DFT results

With r2SCAN, we obtain for Cu3Na3P2S8 [P1] a unit-cell edge length a of 6.117 Å, a cell length b of 6.229 Å, a length of lattice vector c of 8.466 Å, a mass density of 2.979 g/cm^3, a mean nearest-neighbour distance of 2.221 Å and a S–neighbour distance averaged over the 2 closest atoms of 2.181 Å.
With HSE06, we obtain for titanium replacing magnesium in magnesium metasilicate post-perovskite [Cmcm] (1 of 10 replaced) a unit-cell edge length a of 2.685 Å, a cell length b of 9.165 Å, a length of lattice vector c of 6.646 Å, a ⟨d⟩ from the doped site to its 8 NNs of 2.233 Å and a relative change in volume per atom of 1.101 %.
Calculations on bismuth replacing selenium (next to 2 Ge and 1 Sn) in a sheet of SnGeSe2 (1 of 16 replaced) with PBEsol yield a unit-cell edge length a of 4.144 Å, a cell length b of 8.215 Å, a thickness excluding van der Waals radii of 3.377 Å and a relative change in area per atom of -0.157 %.
With r2SCAN, we obtain for lead replacing silver in IrAg2F6 [P-31m] (Pb doping level: 8.33%) a unit-cell edge length a of 5.559 Å, a length of lattice vector c of 4.950 Å, a ⟨d⟩ from the doped site to its 6 NNs of 2.466 Å and a relative change in volume per atom of 0.169 %.
Calculations on chalcopyrite cadmium tin phosphide [I-42d] with r2SCAN yield a unit-cell edge length a of 5.937 Å and a length of lattice vector c of 11.58 Å. Measurements on it find a = 5.9, c = 11.52 Å.
Calculations on InCu2O4 [I4_1/a] with r2SCAN yield a unit-cell edge length a of 5.495 Å and a length of lattice vector c of 9.531 Å.
Calculations on nitrogen replacing sulfur (next to 2 Nb and 1 Ta) in a sheet of Nb2TaHfS8 (1 of 24 replaced) with r2SCAN yield a unit-cell edge length a of 3.461 Å, a cell length b of 11.94 Å, a thickness excluding van der Waals radii of 3.143 Å, a ⟨d⟩ from the doped site to its 3 NNs of 2.013 Å and a relative change in area per atom of 0.167 %.
Calculations on cobalt replacing nickel in Al4Ni2RhIr [P4/mmm] (1 of 8 replaced) with PBEsol yield a unit-cell edge length a of 2.936 Å, a length of lattice vector c of 11.60 Å, a ⟨d⟩ from the doped site to its 8 NNs of 2.484 Å and a relative change in volume per atom of -0.234 %.
With r2SCAN, we obtain for MoPt2Si3 [Pmc21] a unit-cell edge length a of 3.491 Å, a cell length b of 9.200 Å and a length of lattice vector c of 5.497 Å. Experiment gives MoPt2Si3 (Pmc21) a = 3.484, b = 9.151, c = 5.482 Å (293 K, diffraction, on the paper's own axes).
Calculations on phosphorus replacing tellurium (site 1 of 3) in CdMg2Te3 [Cc] (1 of 18 replaced) with r2SCAN yield a unit-cell edge length a of 7.893 Å, a cell length b of 13.71 Å, a length of lattice vector c of 7.920 Å, a ⟨d⟩ from the doped site to its 4 NNs of 2.509 Å and a relative change in volume per atom of -1.707 %.
Calculations on FeCd26S27 [Fm-3m] with r2SCAN yield a unit-cell edge length a of 16.33 Å.
Calculations on bismuth replacing tin (site 2 of 2) in Sn3Pb2MgTe6 [C2/m] (Bi doping level: 16.7%) with PBEsol (remark: doubtful: the k-mesh, or the interpolation on it, may be too coarse) yield a unit-cell edge length a of 19.32 Å, a cell length b of 4.453 Å and a length of lattice vector c of 8.964 Å.
With PBEsol, we obtain for D022 vanadium trialuminide a unit-cell edge length a of 3.739 Å, a length of lattice vector c of 8.249 Å, a mass density of 3.797 g/cm^3, a mean nearest-neighbour distance of 2.644 Å and a shortest nearest-neighbor distance of 2.644 Å. When it is measured, a = 3.78, c = 8.322 Å (tetragonal).
With r²SCAN+rVV10, we obtain for VMo3S3Te5 [P1] a unit-cell edge length a of 3.402 Å, a cell length b of 5.902 Å and a length of lattice vector c of 13.84 Å.
With r2SCAN, we obtain for antimony replacing rhodium in L12 Rh3Ta (1 of 24 replaced) a unit-cell edge length a of 3.883 Å, a ⟨d⟩ from the doped site to its 12 NNs of 2.800 Å and a relative change in volume per atom of 1.469 %.
Calculations on NbTiSi4 [C2/m] with r2SCAN yield a unit-cell edge length a of 13.82 Å, a cell length b of 3.529 Å, a length of lattice vector c of 7.172 Å and an angle β between the conventional lattice vectors a and c of 90.07 degrees.
With r2SCAN, we obtain for ZrSc3O [Cm] a unit-cell edge length a of 10.32 Å, a cell length b of 6.464 Å and a length of lattice vector c of 5.750 Å.
Calculations on Bi3Ga3Zr10 [P-62m] with r2SCAN yield a unit-cell edge length a of 8.403 Å and a length of lattice vector c of 5.764 Å.
Calculations on magnesium replacing silicon (site 2 of 3) in orthorhombic barium disilicide [Pnma] (1 of 16 replaced) with r2SCAN yield a unit-cell edge length a of 8.959 Å, a cell length b of 6.874 Å, a length of lattice vector c of 11.58 Å, a ⟨d⟩ from the doped site to its 3 NNs of 2.683 Å and a relative change in volume per atom of 0.460 %.
With r2SCAN, we obtain for Ga3NiCa3 [P-1] a unit-cell edge length a of 4.184 Å, a cell length b of 5.930 Å and a length of lattice vector c of 13.99 Å.
Calculations on Si substituting for As in RuAsTe [P-1] (1 in 12) with r2SCAN yield a unit-cell edge length a of 6.324 Å, a cell length b of 6.393 Å, a length of lattice vector c of 6.439 Å, a ⟨d⟩ from the doped site to its 4 NNs of 2.483 Å and a relative change in volume per atom of -0.203 %.
With r2SCAN, we obtain for gold replacing silver in ZnCuAgGeTe4 [I-4] (1 of 4 replaced) a unit-cell edge length a of 6.129 Å, a length of lattice vector c of 12.27 Å, a ⟨d⟩ from the doped site to its 4 NNs of 2.710 Å and a relative change in volume per atom of -0.231 %.
With r²SCAN+rVV10, we obtain for cobalt replacing copper in orthorhombic copper germanate (1 of 6 replaced) (remark: not the ground state) a unit-cell edge length a of 8.163 Å, a cell length b of 2.948 Å, a length of lattice vector c of 4.830 Å, a ⟨d⟩ from the doped site to its 4 NNs of 1.978 Å and a relative change in volume per atom of -0.258 %.
With r2SCAN, we obtain for Cu4NaS4 [P-3m1] a unit-cell edge length a of 3.795 Å and a length of lattice vector c of 12.06 Å. As measured, Cu4NaS4 (P-3m1) has a = 3.83, c = 12.07 Å.